Computed values

r²SCAN+D3(BJ)-ATM run on chalcopyrite CuAlSe2 (I-42d, No. 122) finished: average volume per atom = 21.4 Å³/atom [experimental value: volume = 21.54 Å³/atom (diffraction)]
DFT (r2SCAN) run on HfZrN2O (I4mm, No. 107), at 3 GPa (remark: doubtful) finished: lattice thermal conductivity perpendicular to the c axis at 300 K = 24.06 W/(m K), lattice thermal conductivity in the c direction at 300 K = 10.13 W/(m K)
hybrid DFT (HSE06) run on Ta4C3Si (Pmm2, No. 25) (remark: without LO-TO splitting) finished: highest phonon wavenumber at q = 0 (without LO–TO splitting) = 642 cm⁻¹
r²SCAN+rVV10 run on Zn4AlGa3O10 (Fmm2) finished: average electron effective mass = 0.25 m₀
r²SCAN+SOC run on PdPt2Bi2 (R-3m), -1% biaxial strain in the (0001) plane finished: density of states N(E) averaged over approximately E_F ± 0.2 eV = 0.444 states/eV per atom, E_strained − E_unstrained = 2.166 meV per atom, mean biaxial stress (tension positive) = -1.614 GPa
PET-OMat-S (machine-learned potential) run on Nb4Co3Ir5 (P2/m) (remark: doubtful: the cell and its end members may not have kept one structure) finished: E_mix (ref. NbCo2 and NbIr2, both Fd-3m) = -85.42 meV per atom
hybrid DFT (HSE06) run on ordered HgGe0.5Si0.5As2 (I-4, No. 82), -1% uniaxial strain along [001] finished: average volume per atom = 24.5 Å³/atom
hybrid DFT (HSE06) run on Mg2ZrPt4Ge (P4/mmm, No. 123) (remark: without LO-TO splitting) finished: highest phonon wavenumber at q = 0 (without LO–TO splitting) = 325 cm⁻¹
DFT (r2SCAN) run on HfTaSi (Ima2, No. 46) finished: ΔE_f = -0.68 eV atom⁻¹
DFT (r2SCAN) run on Au2AgPdIn2 (P-4m2, No. 115) (remark: without LO-TO splitting) finished: highest phonon wavenumber at q = 0 (without LO–TO splitting) = 162 cm⁻¹
DFT-PBEsol run on ordered Ga0.5Al0.5As0.5Sb0.5 (R3m, No. 160), -3% biaxial strain in the (0001) plane finished: average volume per atom = 24.7 Å³/atom
hybrid DFT (HSE06) run on CaFe2As2 (P-3m1, No. 164) (remark: not the ground state) finished: calculated energy band gap = 0.00 eV
LDA (VWN) run on RhTi3 (Pm-3m), on the lattice of RhAl3 finished: calculated energy band gap = 0.00 eV
vdW-DF-cx run on Si2CGe (P-4m2), at 2.5 GPa finished: density of states N(E) averaged over approximately E_F ± 0.2 eV = 0.173 states/eV per atom, Fermi velocity averaged over the Fermi surface = 4.689 10⁵ m/s
DFT (r2SCAN) run on Cu5Al (P-62m, No. 189) finished: bulk resistivity at room temperature = 3.6 μΩ-cm
r²SCAN+SOC run on Mo4Ag (P-1, No. 2) finished: density of states N(E) averaged over approximately E_F ± 0.4 eV = 0.869 states/eV per atom
PET-OMat-S (machine-learned potential) run on Sr2AuAs (R-3m, No. 166) finished: ΔE_f = -0.93 eV atom⁻¹
PBEsol+D3(BJ) run on In4SeS3 (Cm) finished: average volume per atom = 25.5 Å³/atom
DFT-PBEsol run on CsKHgF6 (P3m1, No. 156) (remark: doubtful: two programs disagree under PBEsol) finished: average volume per atom = 17.9 Å³/atom
DFT (LDA) run on AlPdAu6 (I4/mmm, No. 139) (remark: doubtful: it includes the strain energy of another functional's geometry) finished: ΔE_f = -0.21 eV atom⁻¹
DFT (r2SCAN) run on Sr2ZnTe2F2 (P-4m2, No. 115), +2.4% biaxial strain in the (100) plane finished: lattice parameter c = 9.565 Å, volumetric mass density = 5.092 g cm⁻³, ⟨d_NN⟩ = 2.580 Å, d_min(Te–first shell) = 2.676 Å, maximum first-shell Te–neighbour separation r_max = 2.709 Å, strain perpendicular to the (100) plane = -1.214 %
DFT (r2SCAN) run on RbMgAuSe2 (Cmme, No. 67) finished: calculated energy band gap = 2.54 eV
DFT (r2SCAN) run on Ba3CoO6 (C2/m, No. 12) finished: magnetic moment per atom = 0.30 μB/atom
SOGGA run on MgGeF6 (Fm-3m, No. 225) finished: frequency of the lowest Γ-point optical mode (negative values denote imaginary frequencies) = -50.59 cm⁻¹, mean clamped-ion dielectric constant = 1.935, polarization-averaged long-wavelength refractive index = 1.391, birefringence (n_e − n_o) = 0.000
hybrid DFT (HSE06) run on ZnTe (P42/mnm, No. 136) finished: calculated min. direct gap = 2.242 eV [experimental value: ZnTe (F-43m): band gap = 2.26 eV (bulk)]
SevenNet-0+D3(BJ) (machine-learned potential) run on KScS2 (R-3m, No. 166) finished: ΔE_f = -1.93 eV atom⁻¹
DFT-PBEsol run on Hf4AgCu (P4/mmm, No. 123) finished: resistivity–mean free path product in the basal plane = 17.47 10⁻¹⁶ Ω m², ρλ along the c-axis = 24.66 10⁻¹⁶ Ω m², ν_H = 0.305, polycrystalline longitudinal sound velocity = 3.974 km/s, isotropic aggregate V_S = 2.107 km/s, Debye temperature from elastic constants = 262.7 K
DFT (r2SCAN) run on ordered Ga0.75Al0.25Sb0.25As0.75 (P3m1, No. 156) finished: ΔE_f = -0.41 eV atom⁻¹
DFT-PBEsol run on Ga2At3 (I41/amd, No. 141), +1.5% biaxial strain in the (110) plane, other dimensions held (remark: doubtful) finished: density of states N(E) averaged over approximately E_F ± 0.2 eV = 0.137 states/eV per atom
DFT (LDA) run on BaO (F-43m, No. 216) finished: calculated energy band gap = 2.07 eV [experimental value: BaO (rocksalt, Fm-3m): band gap = 4.0 eV]
DFT (r2SCAN) run on ordered Mg0.4Cd0.2Zn0.4Se (R3m, No. 160) finished: a-axis lattice constant = 4.144 Å, lattice parameter c = 51.05 Å, volumetric mass density = 4.505 g cm⁻³, ⟨d_NN⟩ = 2.514 Å, d_min(Se–first shell) = 2.449 Å, maximum first-shell Se–neighbour separation r_max = 2.641 Å
DFT-PBEsol run on TiTaMoIr (F-43m) finished: elastic tensor component C44 = 102.3 GPa, orientationally averaged unscreened plasma frequency = 4.011 eV, ρ × λ (directional average) = 18.75 10⁻¹⁶ Ω m², ν_H = 0.292, polycrystalline longitudinal sound velocity = 5.470 km/s, isotropic aggregate V_S = 2.966 km/s